B2NP [#160]
functional: LAK
remark: doubtful: it includes the strain energy of another functional's geometry
formation energy from the elements: -0.29 eV per atom

Zr3CN2 [#71]
functional: LAK
remark: doubtful: it includes the strain energy of another functional's geometry
formation energy from the elements: -1.60 eV per atom

ordered W0.5Mo0.5O2 [#187], neutral missing oxygen atom (v_O) (next to 3 Mo), 24-atom host supercell
functional: HSE06@PBE
computed largest energy gap near the Fermi level: 0.693 eV
computed energy separation between the highest filled and lowest empty states: 0.693 eV

Li2Sb2Se3S [Pm]
functional: PET-OMat-S (machine-learned potential)
highest Gamma-point phonon wavenumber of the calculated cell: 223.1 cm-1

Mg3RuC4 [#71], (100) surface, 3.4 Å thick film
functional: GGA-PBEsol
remark: doubtful
electronic density of states near the Fermi level (within about 0.2 eV): 0.356 states/eV per atom

Ga2AlP2Sb, (11-20) slab, ~8 Å thick, indexed on the ordered crystal's axes, outermost Sb replaced by As
functional: TPSS
E_vac − E_CBM: 4.15 eV

ordered CdS0.75Se0.25 [#156], indium substitutional on cadmium (In_Cd) (site 2 of 4), x_In = 6.25%
functional: r²SCAN
unit cell dimension a: 4.223 Å
c: 13.78 Å
average of the 4 shortest interatomic distances from the doping site: 2.553 Å
change in average atomic volume: 1.102 %

alpha-cristobalite SiO2 [P41212], (001) surface, 10.7 Å film
functional: HSE06
computed direct band gap: 5.317 eV
measured: bulk SiO2 (P42/mnm): optical gap = 8.75 eV (single crystal, 290 K, optical absorption threshold)

YLuO3 [#12]
functional: r²SCAN
formation energy from the elements: -3.81 eV per atom

fcc ruthenium metal, (001) surface, 9.4 Å thick film
functional: GGA-PBEsol
computed band gap Eg: 0.00 eV
measured: bulk Ru (P63/mmc): band gap = 0 eV (a metal, no gap)

NbWS2Se2 [#156]
functional: PBE+D3(BJ)
electronic density of states near the Fermi level (within about 0.4 eV): 0.383 states/eV per atom

Zr5TiO6 [#174]
functional: MACE-MPA-0 (machine-learned potential)
formation energy from the elements: -2.48 eV per atom

hexagonal Ni3Sn
functional: LDA
computed band gap Eg: 0.00 eV
measured: band gap = 0 eV (metallic, no gap)

ordered Sn0.75Si0.25C [#215], gallium substitutional on tin (Ga_Sn), 1 in every 12 substituted
functional: revPBE+D3(BJ)
computed largest energy gap near the Fermi level: 1.844 eV
computed energy separation between the highest filled and lowest empty states: 0.000 eV

tungsten phosphide (WP) [#187], (11-20) surface, 9.6 Å thick film
functional: PW91
electronic density of states near the Fermi level (within about 0.2 eV): 0.720 states/eV per atom

TaPb2SiGe4 [#111]
functional: r²SCAN
cell volume per atom: 27.1 Å3/atom